Computed values

| compound | symmetry | system | theory | remark | result | experiment |
|---|---|---|---|---|---|---|
| B2 AlRu | Pm-3m, cubic | ε_[111] = -3%, uniaxial | DFT (PBEsol) | - | computed VBM–CBM gap 0.00 eV | unstrained AlRu (Pm-3m): band gap = 0 eV (metallic, no gap) |
| Cu3Bi | Fm-3m | - | PET-MAD-S 1.6 (machine-learned potential) | - | ΔH<sub>f</sub> 0.32 eV atom⁻¹ | - |
| Ge<sub>2</sub>SiN<sub>4</sub> | P2<sub>1</sub>/m, monoclinic | +1% (001) biaxial strain | DFT (LDA) | - | unit cell dimension a 7.912 Å; lattice parameter b 3.035 Å; cell length c 7.838 Å; mass density 4.673 g/cc; mean nearest-neighbour distance 1.774 Å; d<sub>min</sub>(N–first shell) 1.723 Å | - |
| Na<sub>2</sub>V<sub>3</sub>S<sub>6</sub>Te | P-62m, hexagonal | - | DFT (r2SCAN) | - | V/N 18.9 Å³/atom | - |
| GeSiN2O | Cc | -1.5% biaxial strain in the (010) plane | DFT (PBEsol) | - | computed direct gap E<sub>g</sub>,dir 4.063 eV | - |
| ordered Mg<sub>0.25</sub>Cd<sub>0.75</sub>Se | P3m1, trigonal | - | DFT (PBE) | - | G<sub>VRH</sub> 14.83 GPa; isotropic Young's modulus in the Voigt–Reuss–Hill (VRH) scheme 40.09 GPa; elastic stiffness c11 66.05 GPa; elastic stiffness c12 37.49 GPa; elastic stiffness c13 31.06 GPa | - |
| Sr<sub>2</sub>CP<sub>2</sub>Cl<sub>2</sub> | C2/m, monoclinic | - | DFT (PBE) | without LO-TO splitting | highest-frequency Γ mode without LO–TO splitting 1278 1/cm | - |
| TiGeO4 | Cmmm | +1.6% biaxial strain in the (001) plane, other dimensions held | B3LYP | - | computed VBM–CBM gap 3.05 eV | - |
| AuLaTe2 | R-3m | - | SevenNet-0 (machine-learned potential) | - | V/N 30.0 Å³/atom | - |
| ordered Ca<sub>0.5</sub>Sr<sub>0.5</sub>HfO<sub>3</sub> | Amm2, orthorhombic | - | SevenNet-l3i5 (machine-learned potential) | - | min. optical phonon freq. at Γ (imag. as negative) 40.09 1/cm | - |
| TaMoN<sub>2</sub> | P-6m2, hexagonal | - | DFT (LDA) | - | average DOS within approximately ±0.2 eV of the Fermi level 0.441 states/eV per atom; Fermi-surface average of v<sub>F</sub> 4.898 10⁵ m/s | - |
| NiAuSn8 | C222 | -1.5% uniaxial strain along [010] | MACE-MPA-0 (machine-learned potential) | - | V/N 24.6 Å³/atom | - |
| tetragonal PbTiO3 | P4mm | -0.8% uniaxial strain along [110] | PET-OMat-S+D3(BJ) (machine-learned potential) | without LO-TO splitting | highest-frequency Γ mode without LO–TO splitting 688 1/cm | unstrained PbTiO3 (tetragonal perovskite, P4mm): highest zone-centre phonon = 626.8 cm⁻¹ (ceramic, 300 K, unpolarised Raman) |
| Bi<sub>2</sub>S<sub>3</sub> (bismuth(III) sulfide) | - | two-dimensional crystal | DFT (r2SCAN) | - | ionization energy 6.64 eV | - |
| CoCu | Cmmm | - | DFT (PBEsol) | - | total magnetic moment per atom 0.80 μB per atom | - |
| TlMn<sub>6</sub>VO<sub>12</sub> | C2/m, monoclinic | - | PBE+U | - | max. atomic spin moment m<sub>s</sub> 3.960 Bohr magnetons | - |
| ThV<sub>2</sub>H<sub>2</sub> | P6/mmm, hexagonal | - | DFT (PBEsol) | - | min. optical phonon freq. at Γ (imag. as negative) 142.3 1/cm | - |
| HfMo<sub>5</sub>CN<sub>5</sub> | P3m1, trigonal | -4.5% (11-20) biaxial strain | DFT (r2SCAN) | - | average DOS within approximately ±0.4 eV of the Fermi level 0.393 states/eV per atom; strain energy per atom 100.7 meV atom⁻¹; mean biaxial stress (tension positive) -35.33 GPa | - |
| Cs<sub>2</sub>TiCl<sub>6</sub> (cesium hexachlorotitanate) | Fm-3m, cubic | under 1.5 GPa | GW (G₀W₀@PBEsol) | - | computed direct gap E<sub>g</sub>,dir 4.778 eV | - |
| PbSn5O6 | P4mm | - | rev-vdW-DF2 | - | ΔH<sub>f</sub> -1.41 eV atom⁻¹ | - |
| HfNi<sub>2</sub>Si<sub>2</sub> | I4/mmm, tetragonal | +1.2% (001) biaxial strain | PET-OMAD-S (machine-learned potential) | - | strain energy per atom 1.736 meV atom⁻¹; mean biaxial stress (tension positive) 1.787 GPa | - |
| HfPtSe<sub>4</sub> | C2/m, monoclinic | -1.5% (100) biaxial strain | r2SCAN+D3(BJ) | - | strain energy per atom 4.482 meV atom⁻¹; mean biaxial stress (tension positive) -1.982 GPa | - |
| ordered Pd<sub>2</sub>Ge<sub>0.75</sub>Si<sub>0.25</sub> | P-6m2, hexagonal | - | SevenNet-0 (machine-learned potential) | - | V/N 15.1 Å³/atom | - |
| LaHg<sub>2</sub> | P6/mmm, hexagonal | -3% (0001) biaxial strain | PET-OMat-S (machine-learned potential) | without LO-TO splitting | highest-frequency Γ mode without LO–TO splitting 126 1/cm | - |
| cubic rubidium fluorosilicate | Fm-3m, cubic | - | DFT (PBEsol) | - | electron band mass 0.53 mₑ | - |
| Pb2HfSnO6 | Pmm2 | - | DFT (PBE) | - | ΔH<sub>f</sub> -1.98 eV atom⁻¹ | - |
| NaMnF3 | Pm-3m | - | DFT (PBE) | - | max. atomic spin moment m<sub>s</sub> 4.498 Bohr magnetons | - |
| C15 ZrMo<sub>2</sub> | - | +0.8% (001) biaxial strain | DFT (PBEsol) | - | min. optical phonon freq. at Γ (imag. as negative) 167.2 1/cm | - |
| Mg<sub>3</sub>Fe<sub>9</sub>O<sub>16</sub> | C222, orthorhombic | - | PBE+U | - | V/N 11.2 Å³/atom | - |
| V<sub>6</sub>CoCu | P-6m2, hexagonal | - | MACE-MPA-0 (machine-learned potential) | - | min. optical phonon freq. at Γ (imag. as negative) -84.99 1/cm | - |
| NiCu<sub>3</sub> | Pm-3m, cubic | - | PET-OMAD-S (machine-learned potential) | - | G<sub>VRH</sub> 57.50 GPa; isotropic Young's modulus in the Voigt–Reuss–Hill (VRH) scheme 154.6 GPa; elastic stiffness c11 202.2 GPa; elastic stiffness c12 147.1 GPa; elastic stiffness c44 93.57 GPa; polycrystalline Poisson's ratio ν (Hill average) 0.344 | - |
| wurtzite germanium carbide | P6<sub>3</sub>mc, hexagonal | from an initial WZ structure | DFT (LDA) | - | ΔH<sub>f</sub> 0.42 eV atom⁻¹ | - |